{"formula": "Fe1 Ir3", "sg": "P4/mmm, No. 123", "case": "palladium substitutional on iron, 1 out of 8", "xc": "PBEsol", "DOS within ~0.4 eV of EF [states/eV per atom]": 1.091, "near-EF spin polarization [%]": 2.10, "largest atomic spin magnetic moment [Bohr magnetons]": 2.379}
{"formula": "Pd2 Te3", "case": "(10-10) slab, film thickness ~11 Å", "xc": "HSE06", "work function φ [eV]": 4.85}
{"formula": "Mo3 P8 Ta3 W2", "sg": "Pm, No. 6", "case": "neutral phosphorus-site vacancy (site 8 of 8), 32 atoms per supercell", "xc": "HSEsol", "DOS within ~0.4 eV of EF [states/eV per atom]": 0.365}
{"formula": "La3 Se6 Y2", "sg": "C2/m, No. 12", "case": "tellurium substitutional on selenium (next to 3 Y), 1 out of 18", "xc": "r2SCAN+D3(BJ)", "energy of substitution [eV]": 0.87}
{"formula": "Lu2MoO6", "sg": "I-42m", "xc": "r2SCAN", "effective mass of electrons [mₑ]": 2.64}
{"formula": "Cu1 Ni1 Pt1 Ta1", "sg": "I-4m2, No. 119", "case": "(100) face, slab thickness = 5.7 Å", "xc": "EAM (force field)", "surface energy [J/m²]": 2.15}
{"formula": "In2Ga2N3As", "sg": "R3m", "case": "neutral N vacancy (next to 1 Ga and 3 In), 32-atom cell", "xc": "r2SCAN", "DOS within ~0.4 eV of EF [states/eV per atom]": 0.124}
{"formula": "Au1 Pd1 Ti4 V2", "sg": "Pm, No. 6", "xc": "PBEsol", "theoretical E_gap [eV]": 0.00}
{"formula": "CdSnWO6", "sg": "P42nm", "case": "(100) surface, 9.7 Å film", "xc": "HSE06", "surface energy [J/m²]": 0.78}
{"formula": "Mo4 V1", "sg": "C2/m, No. 12", "case": "(100) face, slab thickness = 18.9 Å", "xc": "MS-PBEl", "work function φ [eV]": 3.98}
{"formula": "As3 Ga1 In4 Sb2", "sg": "Cm, No. 8", "xc": "N12-SX", "theoretical E_gap [eV]": 0.18}
{"formula": "Ga2 Mg1 N4 Si1", "sg": "I-42m, No. 121", "xc": "PET-OMAD-S (machine-learned potential)", "V/N [Å3/atom]": 11.0}
{"formula": "Mo1 Te8 V1 W2", "sg": "P3m1, No. 156", "xc": "PBEsol", "remark": "doubtful: the moment doesn't fit the electron count, so bands are partly filled on this k-mesh", "largest atomic spin magnetic moment [Bohr magnetons]": 1.218}
{"formula": "Mg2CdSe3", "sg": "Cc", "case": "(010) surface, 6.3 Å film", "xc": "LDA", "theoretical minimum direct band gap [eV]": 2.254}
{"formula": "1T-palladium diselenide", "case": "2D form, 3-layer", "xc": "BEEF-vdW", "work function φ [eV]": 5.41, "observed": "PdSe2 (puckered pentagonal layered, Pbca): work function = 4.88 eV (film, 20 layers, Kelvin probe force microscopy)"}
{"formula": "Ba1 Bi1 Cu1", "sg": "P6₃/mmc, No. 194", "case": "neutral barium-site vacancy, 24-atom supercell, elemental reference states", "xc": "HSE06", "remark": "doubtful: it includes the strain energy of another functional's geometry", "defect formation energy [eV]": 3.87}
{"formula": "Bi2 Po3", "sg": "R-3m, No. 166", "xc": "PET-MAD-S 1.6+D3(BJ) (machine-learned potential)", "E_form [eV/atom]": -0.10}
{"formula": "Cu1 S2 Se3 Y6", "sg": "C2/m, No. 12", "case": "carbon substitutional on sulfur, 1 out of 8", "xc": "r2SCAN", "a-axis length [angstrom]": 6.920, "unit-cell parameter b [angstrom]": 11.99, "c [angstrom]": 6.997, "average of the 6 shortest interatomic distances from the doping site [angstrom]": 2.561, "per-atom volume change ΔV/V0 [%]": -0.966}
{"formula": "TaNbVN3", "sg": "P3m1", "xc": "r2SCAN", "remark": "doubtful: two programs disagree under PBEsol", "absorption index k at 589 nm": 1.829, "absorption index k at 193 nm": 2.334}
{"formula": "Ag2 Au8 Sc1", "case": "(100) slab, thickness t ≈ 14 Å (ordered-cell indices), Zn substitution at the outermost Ag sites", "xc": "vdW-DF3-opt2", "theoretical E_gap [eV]": 0.00}
{"formula": "Bi1 C2 Y4 Zn1", "sg": "P-6m2, No. 187", "case": "(11-20) face, slab thickness = 3.6 Å", "xc": "HSE06", "remark": "doubtful: it includes the strain energy of another functional's geometry", "surface energy [J/m²]": 0.88}
{"formula": "C2 Mo1 N2 Zr3", "sg": "P1, No. 1", "case": "neutral zirconium-on-molybdenum antisite, 32 atoms per supercell", "xc": "r2SCAN", "DOS within ~0.4 eV of EF [states/eV per atom]": 0.272}
{"formula": "Ta2 W3", "sg": "P4/mmm, No. 123", "xc": "optB88-vdW", "theoretical E_gap [eV]": 0.00}
{"formula": "PtAgCu2", "sg": "I4/mmm", "xc": "MACE-MPA-0 (machine-learned potential)", "lowest Γ-point phonon frequency excluding acoustic modes (imaginary reported as negative) [1/cm]": 96.52}
{"formula": "Ba1 Ge2 Pt1 Sn1", "sg": "I4mm, No. 107", "xc": "TM", "DOS within ~0.4 eV of EF [states/eV per atom]": 0.367}
{"formula": "Bi1 O8 V2 Y1", "sg": "I-4m2, No. 119", "case": "(100) face, slab thickness = 10.8 Å", "xc": "r2SCAN+rVV10", "theoretical minimum direct band gap [eV]": 3.131, "observed": "bulk Bi0.5Y0.5VO4 (alloy, I41/amd): band gap = 2.7 eV (diffuse reflectance onset)"}
{"formula": "Ba2 La1 O6 Zr1", "sg": "C2/m, No. 12", "case": "neutral oxygen-site vacancy (4-fold site), 30 atoms per supercell", "xc": "r2SCAN", "average outward breathing displacement of the defect's nearest neighbours [angstrom]": 0.045, "displacement d_max of the most displaced host atom [angstrom]": 1.060}
{"formula": "Mo1 P4 Ta1 W2", "sg": "P-6m2, No. 187", "case": "(11-20) face, slab thickness = 8.1 Å", "xc": "r2SCAN", "DOS within ~0.2 eV of EF [states/eV per atom]": 0.719}
{"formula": "B3NPAs", "sg": "Cm", "case": "(010) surface, 4.4 Å film", "xc": "r2SCAN+D4", "ionisation energy [eV]": 5.40}
{"formula": "Al1 Mg1 Y1", "case": "(10-10) slab, approximately 9 Å thick, with Sc on the outermost Y sites", "xc": "mBEEF", "theoretical E_gap [eV]": 0.00}
{"formula": "Ge1 Si5", "sg": "P2₁/m, No. 11", "case": "(010) face, d_slab = 3.9 Å, hydrogen termination", "xc": "HSE06", "theoretical minimum direct band gap [eV]": 2.838, "surface energy γ relative to the bulk crystal and gas-phase H₂ [J/m²]": 0.125}
{"formula": "Ga1 S2", "sg": "P-1, No. 2", "case": "2D form, 3-layer", "xc": "HSE06+D3", "cleavage energy Ecl [J/m²]": 0.21}